Within HLE17, CaY2O4 (Cmcm, orthorhombic) is found to have a calculated band gap of 3.87 eV.
Within DFT-r2SCAN, Mg2SSe (R-3m, rhombohedral) ((0001) plane strained biaxially by -1%) is found to have an atomic volume of 18.6 Å³ per atom.
Within GFN1-xTB (tight binding), GeBi4Te7 (P-3m1, trigonal) (-2.4% axial strain along [11-20] at fixed cross-section) (remark: without LO-TO splitting) is found to have a top zone-centre optical mode of 199 cm⁻¹.
Within MACE-MPA-0 (machine-learned potential), TiHfMoSi6 (P2, monoclinic) is found to have a lowest optical-branch frequency at the BZ center (negative for an imaginary mode) of 124.1 cm⁻¹.
Within DFT-PBEsol, MgCd2Zn2S5 (R3m, rhombohedral) is found to have a lowest optical-branch frequency at the BZ center (negative for an imaginary mode) of 32.32 cm⁻¹, a direction-averaged optical dielectric constant of 5.724, an average lattice thermal conductivity at 300 K of 7.684 W/(m K), a phonon thermal conductivity perpendicular to the c-axis at 300 K of 9.099 W/(m K), an isotropic average of the lattice thermal conductivity tensor at 300 K in the absence of isotopic disorder of 7.956 W/(m K) and an isotropically averaged refractive index n(λ → ∞) of 2.393.
Within r²SCAN+D3(BJ)-ATM, LaHfNbO6 (P-31c) (-0.5% biaxial strain in the (0001) plane) is found to have an energy relative to the unstrained structure of 0.672 meV/atom and an average in-plane normal stress (+ tensile, − compressive) of -1.517 GPa.
Sr8RuPt3 (Pm-3m, cubic) was studied in DFT-r2SCAN (remark: without LO-TO splitting), where its top zone-centre optical mode equals 150 cm⁻¹.
Within SCAN, TiWV2Ge2 (P4mm) is found to have an atomic volume of 14.4 Å³ per atom.
Within HISS+SOC, Ca3MgPAsI2 (Pm, monoclinic) is found to have a me* of 0.42 m_e.
InWN3 (R3c, rhombohedral) was studied in SCAN (remark: doubtful: it includes the strain energy of another functional's geometry), where its enthalpy of formation equals -0.14 eV per atom.
Within rev-vdW-DF2, CsNa2As (R-3m, rhombohedral) (remark: doubtful: it includes the strain energy of another functional's geometry) is found to have an enthalpy of formation of -0.38 eV per atom.
LiSrCuClF5 (P1, triclinic) was studied in DFT-HSE06, where its atomic volume equals 14.6 Å³ per atom.
NaCuSe (P63/mmc) was studied in PET-OMat-S (machine-learned potential), where its lowest optical-branch frequency at the BZ center (negative for an imaginary mode) equals 44.27 cm⁻¹.
Cd3Hg2Se5 (I-4m2, tetragonal) (+1% strain applied along the [100] axis) was studied in DFT-r2SCAN, where its energy relative to the unstrained structure equals 0.375 meV/atom and its uniaxial normal stress (compression negative) equals 0.413 GPa.
Within DFT-r2SCAN, Zr3PtPd2Al3 (P-62m, hexagonal) is found to have a density of states within about 0.2 eV of the Fermi energy of 0.647 states/eV per atom.
NbS2 (P42/mnm) (at 2.5 GPa) was studied in OFR2, where its atomic volume equals 19.6 Å³ per atom.
InVO4 (indium vanadate) (Pnc2, orthorhombic) was studied in r²SCAN+D3(BJ)-ATM, where its enthalpy of formation equals -2.24 eV per atom.
vacancy-ordered double perovskite cesium tin(IV) chloride was studied in DFT-r2SCAN (remark: without LO-TO splitting), where its top zone-centre optical mode equals 299 cm⁻¹. Experiment gives it a highest zone-centre phonon of 308 cm⁻¹ (vacancy-ordered double perovskite, powder, Raman spectroscopy).
Within PET-MAD-S 1.6 (machine-learned potential), Mg2ZnP2 (P3m1, trigonal) is found to have an enthalpy of formation of -0.64 eV per atom.
ScTaO4 (C2/c) was studied in DFT-PBEsol (remark: without LO-TO splitting), where its top zone-centre optical mode equals 804 cm⁻¹.
L12 Ni3Ge (-0.8% strain applied along the [111] axis) was studied in DFT-PBEsol, where its atomic volume equals 10.9 Å³ per atom.
Within DFT-r2SCAN, Zn2PBr (I-42d, tetragonal) (-1.5% strain applied along the [001] axis) is found to have an energy relative to the unstrained structure of 0.726 meV/atom and a uniaxial normal stress (compression negative) of -0.651 GPa.
NaMg4SbBi2 (P4/mmm, tetragonal) was studied in DFT-r2SCAN, where its hole effective mass (harmonic mean over directions) equals 0.312 m_e.
LiMgBi (P6_3mc, hexagonal) was studied in DFT-PBEsol, where its lowest optical-branch frequency at the BZ center (negative for an imaginary mode) equals 43.22 cm⁻¹.
TiPt2Se4Te2 (P-3m1) was studied in DFT-PBEsol, where its density of states within about 0.2 eV of the Fermi energy equals 0.455 states/eV per atom, its spin polarization near the Fermi level equals 17.85 % and its largest on-site spin moment equals 0.162 Bohr magnetons.
VMoAs2 (P-3m1) was studied in DFT-HSE06, where its θD from the mean sound velocity equals 520.7 K.
AgGa2AsTe2 (I-4m2, tetragonal) was studied in DFT-HSE06, where its lowest optical-branch frequency at the BZ center (negative for an imaginary mode) equals 35.38 cm⁻¹.
Within DFT-r2SCAN, Ru2PtAl3 (Cmmm, orthorhombic) is found to have an enthalpy of formation of -0.95 eV per atom.
BeCd3Se2Te2 (Pmm2) (on the lattice of BeMg3Se2Te2) was studied in DFT-HSE06, where its calculated band gap equals 1.65 eV.
Ba2LaTaO6 (R-3, rhombohedral) was studied in PET-OMat-S (machine-learned potential), where its atomic volume equals 16.6 Å³ per atom.
Cd3Sn3Bi2AsSb3 (Cm, monoclinic) was studied in PET-OMAD-S (machine-learned potential), where its compression modulus equals 38 GPa.
LiInTe2 (lithium indium telluride) (P-3m1, trigonal) (at 6 GPa) was studied in PBE0+SOC, where its atomic volume equals 23.7 Å³ per atom.